DFT results

Calculations on a 2D slab of ε-InSe (space group P-6m2) (1L) with PBE+D3(BJ) yield an E_vac − E_CBM of 4.38 eV. In the lab, InSe (layered, R3m) shows an electron affinity of 4.45 eV (few layers).
With DFT-PBEsol, we obtain for Si4TiV (space group F222) an average DOS within approximately ±0.2 eV of the Fermi level of 0.338 states/eV per atom.
Calculations on a neutral silicon-on-carbon antisite defect (site 3 of 6) in C6PbSi5 (space group Pm) (24-site supercell, all Δμ = 0 relative to the elemental phases) with DFT-PBEsol yield a ΔEf of 3.69 eV.
With DFT-PBE, we obtain for the (101) surface of L10 NiFe (space group P4/mmm) (8.2 Å film) a mean nearest-neighbour distance of 2.475 Å, a separation of the film's two opposite outermost atomic planes of 6.145 Å and a minimum nearest-neighbour distance of 2.471 Å.
With DFT (LDA), we obtain for Pt2Mo-type Ni2V(100) surface (film 7.5 angstroms in thickness) a calculated band gap of 0.00 eV.
Calculations on sulfur substituting for nitrogen (next to 3 Al and 3 Sc) in AlInN3Sc (space group P3m1) (sublattice concentration 1/12) with RPBE (remark: doubtful: it includes the strain energy of another functional's geometry) yield a substitutional energy of 1.99 eV.
Calculations on β-BiKS2(10-10) surface (film 10.8 angstroms in thickness) with PBEsol+D3(BJ) (remark: doubtful: it includes the strain energy of another functional's geometry) yield a surface energy γ of 1.00 J/m².
Calculations on B20 MnSi(001) surface (space group P213) (film 9.0 angstroms in thickness) with SevenNet-0 (machine-learned potential) yield a surface energy γ of 1.80 J/m².
Calculations on ordered InBr0.25Cl0.75 (space group Cm) with DFT-r2SCAN yield a mean bond length at the Br site for 5-fold coordination of 3.153 Å and a mean bond length at the Cl site for 5-fold coordination of 3.129 Å.
With DFT-PBE, we obtain for Ge5Si6Sn (space group P1) an a of 4.015 Å, a unit-cell edge length b of 6.960 Å and a unit-cell parameter c of 10.59 Å.
With DFT-PBEsol, we obtain for Al2As2GaSb (space group P3m1) (remark: doubtful) an elastic tensor component C44 of 31.15 GPa, an isotropic Poisson ratio (VRH) of 0.286, an empirically estimated Vickers hardness of 4.718 GPa, a polycrystalline longitudinal sound velocity of 4.872 km s⁻¹, a polycrystalline transverse sound velocity of 2.667 km s⁻¹ and a ΘD (elastic) of 303.2 K.
Calculations on Al5N6Y (space group P3m1) with DFT-PBEsol yield an a of 3.199 Å and a unit-cell parameter c of 15.60 Å.
Calculations on AgAl(11-20) surface (space group R-3m) (film 4.4 angstroms in thickness) with PET-MAD-S 1.6 (machine-learned potential) yield a surface energy γ of 1.17 J/m².
Calculations on Ga2InO6Sc (space group P-3m1) with SevenNet-0 (machine-learned potential) yield a heat of formation of -2.24 eV/atom.
Calculations on a 2D slab of Ge3H with DFT-PBEsol yield a VBM depth below vacuum of 4.45 eV.
Calculations on AlAsBSb(11-20) surface (space group R3m) (film 7.8 angstroms in thickness) with DFT-PBE yield a surface energy γ of 0.71 J/m².